Computed values

* Al1 Co2 Cu2 Ni1 (Imm2, orthorhombic): PET-OMat-S (machine-learned potential) volume 11.7 Å³/atom
* CoNiP (P4/nmm), -3% biaxial strain in the (100) plane: DFT (PBEsol) volume 10.3 Å³/atom
* Ti2GaC MAX phase (P63/mmc), +2.4% uniaxial strain along [0001]: MS-PBEl volume 13.9 Å³/atom
* As3 Li1 O8 (C2/m, monoclinic), biaxial ε_∥ = +3%, (001) plane: DFT (r2SCAN) volume 12.1 Å³/atom
* Al2 Ga1 P3 (P3m1, trigonal): DFT (PBEsol) volume 20.3 Å³/atom
* chalcostibite CuSbS2, -3.6% axial strain in the [010] direction: DFT (PBEsol) volume 19.7 Å³/atom; vs experiment: unstrained CuSbS2 (Pnma): volume 20.69 Å³/atom (diffraction)
* fct CoPt: SCAN+rVV10 volume 12.9 Å³/atom; vs experiment: volume 13.34 Å³/atom (diffraction)
* Bi2 Hf6 Ni1 (P-62m, hexagonal): PET-OMat-S (machine-learned potential) volume 21.7 Å³/atom
* Ni4 Sb1 Zr1 (F-43m, cubic), biaxial ε_∥ = -1.2%, (001) plane: PET-OMat-S (machine-learned potential) volume 13.8 Å³/atom
* antifluorite Ca2Ge: DFT (PBEsol) volume 30.0 Å³/atom; vs experiment: Ca2Ge (P63mc): volume 31.39 Å³/atom (diffraction)
* Co3 Cr2 Ir3 (Fmmm, orthorhombic): DFT (PBEsol) (remark: doubtful) volume 12.0 Å³/atom
* MgZrF6 (P4/mmm), +2.4% biaxial strain in the (001) plane: DFT (PBEsol) volume 17.4 Å³/atom
* 1T-Sc2CCl2 (P-3m1): MACE-MPA-0+D3(BJ) (machine-learned potential) volume 17.9 Å³/atom
* Ga1 Sr1 Zn3 (I4mm, tetragonal), biaxial ε_∥ = +0.75%, (110) plane: WC volume 19.1 Å³/atom
* Au2 Cd1 Zn1 (P4/mmm, tetragonal), initial space group P4/mmm: DFT (PBEsol) volume 16.8 Å³/atom
* Lu1 N2 O1 Ta1 (P2_1/c, monoclinic): MACE-MPA-0 (machine-learned potential) volume 12.5 Å³/atom
* Se1 Te5 Y4 (C2/m, monoclinic), biaxial ε_∥ = +1.2%, (010) plane: DFT (PBEsol) volume 32.7 Å³/atom
* Ga1 Ni1 Zr1 (P-62m, hexagonal): DFT (PBEsol) volume 15.2 Å³/atom
* B1 Ga3 N3 P1 (Cm, monoclinic), at 9 GPa: DFT (PBEsol) volume 11.1 Å³/atom
* CrZn (P4/nmm), spins parallel: DFT (LDA) volume 12.1 Å³/atom
* Co1 Cr1 Mn2 (Fm-3m, cubic), biaxial ε_∥ = +1.6%, (110) plane: MEAM (force field) volume 12.0 Å³/atom
* NbMo2SiC4 (P3m1), P3m1 order with 30% unlike pairs: PET-OMat-S (machine-learned potential) volume 12.6 Å³/atom
* CsCl-type ZnZr: DFT (PBEsol) volume 17.9 Å³/atom; vs experiment: volume 18.56 Å³/atom (diffraction)
* Cs1 O8 Sc1 Te2 (P-3m1, trigonal): hybrid DFT (HSE06) volume 21.2 Å³/atom